At the PET-OMat-S (machine-learned potential) level, As1 Ga1 In1 Sb1 in Pm, monoclinic shows a volume of 29.8 Å³ per atom. According to MS2, Al1 Ga1 In2 N4 in P3m1, trigonal has a calculated smallest direct gap of 0.416 eV. According to LDA, cubic perovskite potassium cadmium trifluoride has a formation energy of -2.55 eV per atom. At the rVV10 level, tungstenite (tungsten(IV) sulfide) in P6_3/mmc, hexagonal (ε_[11-20] = -2.25%, uniaxial) shows a lowest optical phonon at the zone centre (negative if imaginary) of 25.01 cm⁻¹. According to r²SCAN, As3 Ga2 In4 Sb3 in C2, monoclinic (ε_[001] = +1.2%, uniaxial) (remark: doubtful: the gap is so narrow that the bands may be crossed or inverted) has a calculated band gap of 0.02 eV. According to PET-OMAD-S (machine-learned potential), Ge3Si3N8 in P3 (+2% biaxial strain in the (11-20) plane) has an energy relative to the unstrained cell of 10.71 meV/atom and a mean in-plane stress, positive in tension of 7.357 GPa. According to LDA, Cu2InScO4 in P-3m1 (on the lattice of Cu2InAlO4) has a calculated smallest direct gap of 1.467 eV. At the GW (G0W0 from PBE) level, ordered AlSe0.5S0.5 in P-6m2, hexagonal (constrained to the Ga2SeS lattice) shows a calculated smallest direct gap of 3.209 eV. At the r²SCAN level, barium sulphate (BaSO4) in Cmcm, orthorhombic shows a formation energy of -2.46 eV per atom. In experiments on BaSO4 (barite, Pnma), the formation enthalpy is -351 kcal/mol, or -2.537 eV/atom. According to HSE06@PBE, a sheet of ordered GeS0.5Se0.5 (under an in-plane biaxial strain of +1%) has a calculated band gap of 2.21 eV. According to GGA-PBE, Nd1 O2 S1 Ti1 in P4/mmm, tetragonal has a volume of 15.2 Å³ per atom. According to GGA-PBEsol, CuGaSn2O6 in Pmm2 has a density of 6.515 g/cm³, a mean distance to the nearest neighbour of 2.024 Å, a lattice constant a of 3.120 Å, a lattice constant b of 7.728 Å, a lattice constant c of 4.933 Å and a mean distance from the Ga site to its 8 nearest neighbours of 2.274 Å. At the GGA-PBEsol level, Al1 N3 Sc1 Y1 in P3m1, trigonal (biaxial ε∥ = -0.8%, (10-10) plane) shows an energy relative to the unstrained cell of 1.979 meV/atom and a mean in-plane stress, positive in tension of -3.355 GPa. At the GGA-PBE level, zinc-blende ZnS in F-43m shows a lattice constant a of 5.445 Å, a density of 4.009 g/cm³, a mean distance to the nearest neighbour of 2.358 Å, a shortest distance from S to its first shell of neighbours of 2.358 Å and a longest distance from S to its first shell of neighbours of 2.358 Å. When it is measured, a = 5.41 Å (quoted from Landolt-Börnstein) and the density is 4.09 g/cm³ (sphalerite). According to PBE+D4, Ca1 Cu1 O1 Se1 in Pmmm, orthorhombic has a calculated band gap of 0.00 eV. At the GGA-PBEsol level, MnFe2Pt4Pd5 in Pmmm (on the lattice of MnFe2Pt4Ni5) shows a mean distance to the nearest neighbour of 2.584 Å and a mean distance from the Pd site to its 12 nearest neighbours of 2.600 Å. At the r2SCANh level, B1 In1 N2 in P3m1, trigonal (constrained to the GaBN2 lattice) shows a calculated smallest direct gap of 2.722 eV. According to LDA, rutile hafnium(IV) oxide has a density of 9.633 g/cm³, a mean distance to the nearest neighbour of 2.060 Å, a lattice constant a of 4.777 Å, a lattice constant c of 3.180 Å and a mean distance from the Hf site to its 6 nearest neighbours of 2.063 Å. Experimentally, HfO2 (phase not stated) has a density of 10.2 g/cm³. According to PET-OMat-S (machine-learned potential), P1 Sb1 Sc1 Ta1 in P-6m2, hexagonal has an elastic constant C44 of 83.34 GPa. At the GGA-PBE level, B1 Co1 Fe1 in Amm2, orthorhombic (ε_[100] = +3%, uniaxial) shows a longest distance from Fe to its first shell of neighbours of 2.741 Å and a mean transverse strain of -0.916 %. At the PBE+D3 level, a sheet of As2Se3 (+1.6% biaxial strain in its plane) shows an ionization potential of 5.51 eV. According to PBE+U, Li3IrMn2O6 in C2/m has a volume of 9.8 Å³ per atom. According to SCAN, ordered Sn0.5Si0.5S2 in C2, monoclinic (remark: doubtful) has a hole mass (harmonic mean over directions) of 1.490 m_e. At the r2SCAN+D3(BJ) level, TaMo3S7Te in Cm shows a formation energy of -1.00 eV per atom.